* Mg2GeO4 (Pnma): HSE06 computed min. direct gap 5.45 eV [experiment: Mg2GeO4 (spinel, Fd-3m): optical gap = 5.1 eV (film, spectroscopic ellipsometry)]
* T2-MgAl$_2$C$_2$: HSE06 computed min. direct gap 3.84 eV
* Al$_2$GeS (No. 122): HSE06 computed min. direct gap 2.13 eV, computed fundamental gap including spin–orbit effects 1.75 eV
* CdAsP (No. 33): HSE06 computed min. direct gap 2.20 eV
* Cu$_2$GaAlS$_4$ (No. 82): HSE06 computed min. direct gap 2.61 eV, computed fundamental gap including spin–orbit effects 2.60 eV, crystallographic density D$_x$ 3.88 g/cm^3, energy relative to competing phases 1 meV atom⁻¹
* TeSeO$_4$ (No. 46): HSE06 computed min. direct gap 4.31 eV
* SrTiN2 (P4/nmm): HSE06 computed min. direct gap 1.99 eV, crystallographic density D$_x$ 4.72 g/cm^3, energy relative to competing phases -147 meV atom⁻¹ [experiment: band gap = 1.63 eV (polycrystal, optical absorption edge)]
* MgZn$_4$Te$_5$ (No. 82): HSE06 computed min. direct gap 2.50 eV, computed fundamental gap including spin–orbit effects 2.19 eV